Computed values

Cu2HgPbTe4 (I-42m) / DFT-r2SCAN / calculated band gap: 0.0 eV
CoZnOS (P3m1) / DFT-PBEsol / calculated band gap: 0.0 eV
Mg2ZnO3 (P-3m1), -1.2% uniaxial strain along [0001] / LDA (VWN) / calculated band gap: 2.9 eV
Hf3ZrS6Se2 (Cm), +2.4% biaxial strain in the (100) plane / PBE+D3(BJ) / calculated band gap: 0.7 eV
Ga6AsN5 (P31m), +1.6% biaxial strain in the (0001) plane / DFT (LDA) / calculated band gap: 0.8 eV
Mo4SSe7 (Cm), +1.6% uniaxial strain along [010], other dimensions held / DFT (LDA) / calculated band gap: 0.7 eV
chalcopyrite copper aluminum selenide / DFT-PBEsol / calculated band gap: 0.9 eV [experiment: band gap 2.61 eV (diffuse reflectance)]
IrCo2 (P3m1), -1% uniaxial strain along [1-100] / DFT-PBE / calculated band gap: 0.0 eV
γ-aluminum trihydride, +2% uniaxial strain along [100], other dimensions held / HSE06@PBE / calculated band gap: 4.2 eV [experiment: unstrained AlH3 (R-3c): optical gap 3.72 eV (powder, UV-vis diffuse reflectance absorption edge)]
Zr2TaCo2Si3 (Cmc21) / DFT-PBEsol / calculated band gap: 0.0 eV
Hf7ZrN8 (P-6m2) / DFT-PBEsol / calculated band gap: 0.0 eV
LaGe2TaO6 (P4/mmm) / DFT (LDA) / calculated band gap: 0.0 eV
titanium(IV) oxide(B) (C2/m), +3% biaxial strain in the (001) plane, other dimensions held / DFT-PBEsol / calculated band gap: 2.6 eV [experiment: TiO2 (TiO2 (B), C2/m): band gap 3.0 eV (n-type)]
Ga2AlN3 (Imm2) / HSE06@PBE / calculated band gap: 3.5 eV [experiment: Ga2AlN3 (alloy, P63mc): band gap 4.09 eV (film, photoluminescence peak)]
ZnCdTe2 (R3m) / HSE06@PBE / calculated band gap: 1.5 eV
ZrTi4N5 (R-3m) / DFT-PBE / calculated band gap: 0.0 eV
caesium auride (Pm-3m), -0.75% uniaxial strain along [111] / DFT-HSE06 / calculated band gap: 0.9 eV [experiment: unstrained CsAu (Pm-3m): band gap 2.5 eV]
VAl (P-6m2), +4.5% biaxial strain in the (0001) plane, other dimensions held / DFT-r2SCAN / calculated band gap: 0.0 eV
ScCu2InO4 (C2/m), -1.5% biaxial strain in the (010) plane / DFT-PBEsol / calculated band gap: 1.3 eV
aluminum orthotantalate (C2/m), -2.4% biaxial strain in the (001) plane / PBE0@PBE / calculated band gap: 6.7 eV
δ′-LiAl3 (Pm-3m), -0.75% uniaxial strain along [111] / DFT (LDA) / calculated band gap: 0.0 eV
AlB3As4 (Imm2) / HSE06@PBE / calculated band gap: 1.1 eV
CuScNF (P3m1) / MS2 / calculated band gap: 0.9 eV
hafnium zirconate (I41/a), +2.4% uniaxial strain along [001] / revTPSS / calculated band gap: 4.5 eV
MoSSe (P-6m2) / HSE06@PBE / calculated band gap: 1.2 eV [experiment: MoSSe (Janus 1H monolayer, P3m1): optical gap 1.75 eV (monolayer, 77 K, photoluminescence)]
sphalerite zinc monoselenide / GW (G0W0@PBEsol) / calculated band gap: 2.3 eV [experiment: band gap 2.7 eV (p-type)]
Bi2O2Se (I4/mmm) / HSEsol / calculated band gap: 1.0 eV
HfZr3S8 (I-42m) / DFT-PBE / calculated band gap: 1.0 eV
BaPbSn2O6 (Cm) / DFT-r2SCAN / calculated band gap: 1.8 eV
SiGe (P3m1), at 4 GPa / GFN1-xTB (tight binding) (remark: doubtful: the gap is so narrow that the bands may be crossed or inverted) / calculated band gap: 0.1 eV [experiment: Si0.5Ge0.5 (alloy, amorphous): optical gap 1.43 eV (film, hydrogenated a-Si,Ge:H, about 50 at.% Ge, magnetron sputtered, Tauc plot)]
Mg2SnSiN4 (Aem2) / HSE06@PBE / calculated band gap: 2.8 eV
Sn2Si4As3P3, ultrathin sheet / DFT-r2SCAN / calculated band gap: 1.9 eV